DFT results

La2PbSnO6 in R-3; MACE-MPA-0+D3(BJ) (machine-learned potential); Voigt–Reuss–Hill shear modulus 36.59 GPa; modulus of elasticity (Hill average) 95.77 GPa; c11 180.1 GPa; c12 99.55 GPa; c13 39.54 GPa; c33 97.44 GPa
monoclinic Ge2PbSn in Cm; PET-OMat-S (machine-learned potential); Voigt–Reuss–Hill shear modulus 21.53 GPa; modulus of elasticity (Hill average) 54.75 GPa; Poisson's ratio from the Hill-averaged bulk and shear moduli 0.271; longitudinal sound velocity v_l (polycrystalline) 3.334 km/s; S-wave velocity of the polycrystalline material 1.868 km/s; θ_D from the mean sound velocity 195.6 K
tetragonal CoNbSi2 in P4/mmm; PET-OMat-S (machine-learned potential); Voigt–Reuss–Hill shear modulus 49.43 GPa; modulus of elasticity (Hill average) 135.5 GPa; Poisson's ratio from the Hill-averaged bulk and shear moduli 0.371; longitudinal sound velocity v_l (polycrystalline) 6.110 km/s; S-wave velocity of the polycrystalline material 2.767 km/s; θ_D from the mean sound velocity 391.3 K
galena (PbS) in Fm-3m; optB88-vdW; Voigt–Reuss–Hill shear modulus 30.73 GPa; modulus of elasticity (Hill average) 78.11 GPa; c11 138.5 GPa; c12 16.00 GPa; c44 18.60 GPa [experiment: shear modulus 27.9 GPa (isotropic average of measured elastic constants), Young's modulus 68.95 GPa (polycrystal, resonant ultrasound spectroscopy), C11 124 GPa (300 K), C12 29.8 GPa (galena, single crystal, 298 K), C44 25 GPa (single crystal)]
LiAsBr4 in C2/m; PET-OMAD-S+D3(BJ) (machine-learned potential); Voigt–Reuss–Hill shear modulus 13.72 GPa; modulus of elasticity (Hill average) 34.40 GPa; Poisson's ratio from the Hill-averaged bulk and shear moduli 0.254
MgZr2P3Cl in P4/mmm; MACE-MPA-0 (machine-learned potential); Voigt–Reuss–Hill shear modulus 56.17 GPa; modulus of elasticity (Hill average) 139.9 GPa; c11 177.3 GPa; c12 78.41 GPa; c13 20.88 GPa; c33 228.9 GPa
rhombohedral ordered Mg0.5Zn0.5O in R-3m; GGA-PBEsol; Voigt–Reuss–Hill shear modulus 85.96 GPa; modulus of elasticity (Hill average) 221.3 GPa; ΔE (vs. R3m phase) -17.47 meV atom⁻¹
tetragonal MgMnTe2 in P-4m2; GGA-PBE; Voigt–Reuss–Hill shear modulus 11.75 GPa; modulus of elasticity (Hill average) 31.78 GPa; highest spin moment of any atom 4.167 μB; Poisson's ratio from the Hill-averaged bulk and shear moduli 0.352; longitudinal sound velocity v_l (polycrystalline) 3.478 km/s; S-wave velocity of the polycrystalline material 1.663 km/s
trigonal InN3Sc2 in P-3m1; GGA-PBE; Voigt–Reuss–Hill shear modulus 114.4 GPa; modulus of elasticity (Hill average) 285.0 GPa; c11 374.9 GPa; c12 103.9 GPa; c13 89.41 GPa
orthorhombic AsBiGaIn in Pmm2; LDA; Voigt–Reuss–Hill shear modulus 24.14 GPa; modulus of elasticity (Hill average) 62.68 GPa; Poisson's ratio from the Hill-averaged bulk and shear moduli 0.298; longitudinal sound velocity v_l (polycrystalline) 3.537 km/s; S-wave velocity of the polycrystalline material 1.897 km/s; θ_D from the mean sound velocity 205.3 K
tetragonal BiMgRb in P4/nmm; r²SCAN; Voigt–Reuss–Hill shear modulus 12.66 GPa; modulus of elasticity (Hill average) 31.40 GPa; c11 48.54 GPa; c12 6.97 GPa; c13 11.32 GPa
monoclinic SbSc3Se3Te3 in Cm; SevenNet-l3i5 (machine-learned potential); Voigt–Reuss–Hill shear modulus 6.70 GPa; modulus of elasticity (Hill average) 16.68 GPa; Poisson's ratio from the Hill-averaged bulk and shear moduli 0.244; longitudinal sound velocity v_l (polycrystalline) 2.050 km/s; S-wave velocity of the polycrystalline material 1.193 km/s; θ_D from the mean sound velocity 125.6 K
CoAlCu2 in P4mm; EAM (force field) (remark: doubtful: it relaxed to a cell whose proportions differ from the given one's by over 8%); Voigt–Reuss–Hill shear modulus 31.36 GPa; modulus of elasticity (Hill average) 85.60 GPa; c11 116.4 GPa; c12 101.2 GPa; c13 101.1 GPa; c33 111.8 GPa
C in Fd-3m; GFN1-xTB (tight binding); Voigt–Reuss–Hill shear modulus 508.3 GPa; modulus of elasticity (Hill average) 1156 GPa; ΔE (vs. P63/mmc phase) -212.2 meV atom⁻¹; Poisson's ratio from the Hill-averaged bulk and shear moduli 0.137; empirically estimated Vickers hardness 76.75 GPa [experiment: shear modulus 534 GPa (diamond, natural diamond), Young's modulus 1200 GPa (diamond, 298 K), Poisson's ratio 0.0704 (cubic, 298 K, quasi-isotropic), Vickers hardness 96 GPa (diamond)]
rhombohedral ordered Si0.5Sn0.5 in R-3m; GFN1-xTB (tight binding); Voigt–Reuss–Hill shear modulus 15.79 GPa; modulus of elasticity (Hill average) 43.07 GPa; c11 69.81 GPa; c12 42.24 GPa; c13 36.68 GPa; c33 109.7 GPa
orthorhombic Pb3S4Sn in Cmmm; LDA; Voigt–Reuss–Hill shear modulus 36.58 GPa; modulus of elasticity (Hill average) 92.48 GPa; Poisson's ratio from the Hill-averaged bulk and shear moduli 0.264; longitudinal sound velocity v_l (polycrystalline) 3.905 km/s; S-wave velocity of the polycrystalline material 2.211 km/s; θ_D from the mean sound velocity 253.4 K
chalcopyrite CuGaTe2; GGA-PBEsol; Voigt–Reuss–Hill shear modulus 26.83 GPa; modulus of elasticity (Hill average) 69.45 GPa; c11 79.58 GPa; c12 45.14 GPa; c13 44.61 GPa [experiment: Young's modulus 60.4 GPa (chalcopyrite, ultrasound)]
rhombohedral AlGa2LuO6 in R3; MACE-MPA-0 (machine-learned potential); Voigt–Reuss–Hill shear modulus 79.69 GPa; modulus of elasticity (Hill average) 207.9 GPa; c11 322.8 GPa; c12 153.9 GPa; c13 99.44 GPa; c33 266.5 GPa
rhombohedral InN4ScY2 in R3m; PET-OMat-S (machine-learned potential); Voigt–Reuss–Hill shear modulus 94.06 GPa; modulus of elasticity (Hill average) 236.4 GPa; c11 311.7 GPa; c12 99.64 GPa; c13 81.47 GPa; c33 309.1 GPa
orthorhombic AlAs2Ga2P in Imm2; PET-OMat-S+D3(BJ) (machine-learned potential); Voigt–Reuss–Hill shear modulus 41.71 GPa; modulus of elasticity (Hill average) 105.2 GPa
trigonal As2In8P3Sb3 in P3m1; PET-MAD-S 1.6 (machine-learned potential); Voigt–Reuss–Hill shear modulus 24.49 GPa; modulus of elasticity (Hill average) 63.70 GPa; c11 86.31 GPa; c12 38.10 GPa; c13 31.31 GPa; c33 106.1 GPa
rhombohedral Ge6Si3Sn5 in R3m; GFN1-xTB (tight binding); Voigt–Reuss–Hill shear modulus 18.73 GPa; modulus of elasticity (Hill average) 51.11 GPa; c11 83.53 GPa; c12 46.81 GPa; c13 51.99 GPa; c33 101.7 GPa
TaZr3C4 in P-6m2; MACE-MPA-0 (machine-learned potential); Voigt–Reuss–Hill shear modulus 68.55 GPa; modulus of elasticity (Hill average) 183.9 GPa; c11 267.3 GPa; c12 213.5 GPa; c13 102.9 GPa; c33 364.7 GPa
CsCl-type RuSi; GGA-PBEsol; Voigt–Reuss–Hill shear modulus 122.7 GPa; modulus of elasticity (Hill average) 319.7 GPa; c11 524.2 GPa; c12 142.9 GPa; c44 90.67 GPa
In2PN in P-4m2; MACE-MPA-0 (machine-learned potential); Voigt–Reuss–Hill shear modulus 26.40 GPa; modulus of elasticity (Hill average) 71.06 GPa; c11 123.6 GPa; c12 48.66 GPa; c13 64.64 GPa; c33 91.89 GPa
tetragonal N2ScY in P4/mmm; LDA (remark: doubtful); Voigt–Reuss–Hill shear modulus 149.6 GPa; modulus of elasticity (Hill average) 358.7 GPa; c11 394.8 GPa; c12 103.9 GPa; c13 95.51 GPa; c33 409.7 GPa
rhombohedral BiLaO6Ru2 in R3; MACE-MPA-0 (machine-learned potential); Voigt–Reuss–Hill shear modulus 38.45 GPa; modulus of elasticity (Hill average) 105.4 GPa; c11 243.6 GPa; c12 165.2 GPa; c13 109.8 GPa; c33 117.9 GPa
orthorhombic MnO4Os in Cmmm; PET-OMat-S (machine-learned potential) (remark: doubtful: it relaxed to a cell whose proportions differ from the given one's by over 8%); Voigt–Reuss–Hill shear modulus 60.56 GPa; modulus of elasticity (Hill average) 155.9 GPa
Sc4InN5 in R-3m; SevenNet-l3i5+D3(BJ) (machine-learned potential); Voigt–Reuss–Hill shear modulus 121.8 GPa; modulus of elasticity (Hill average) 303.5 GPa; c11 375.1 GPa; c12 116.3 GPa; c13 110.9 GPa; c33 364.2 GPa
hexagonal CuGa2InO4 in P-6m2; GGA-PBEsol; Voigt–Reuss–Hill shear modulus 67.66 GPa; modulus of elasticity (Hill average) 177.0 GPa; c11 251.5 GPa; c12 87.98 GPa; c13 77.58 GPa; c33 427.1 GPa
Ba2OsAlO6 in Fm-3m; r²SCAN (remark: not the ground state); Voigt–Reuss–Hill shear modulus 101.0 GPa; modulus of elasticity (Hill average) 255.4 GPa; c11 271.4 GPa; c12 135.0 GPa; c44 131.5 GPa; Poisson's ratio from the Hill-averaged bulk and shear moduli 0.264
rock-salt ILi; GGA-PBEsol; Voigt–Reuss–Hill shear modulus 14.97 GPa; modulus of elasticity (Hill average) 36.79 GPa; c11 42.44 GPa; c12 12.67 GPa; c44 15.03 GPa [experiment: shear modulus 10.89 GPa (NaCl structure, polycrystal, 298 K, Voigt-Reuss-Hill average of single-crystal constants, from single-crystal elastic constants), Young's modulus 27.45 GPa (NaCl structure, polycrystal, 298 K, Voigt-Reuss-Hill average of single-crystal constants, from single-crystal elastic constants), C11 28.5 GPa (300 K), C12 14 GPa (single crystal, 298 K), C44 13.5 GPa (single crystal, 298 K)]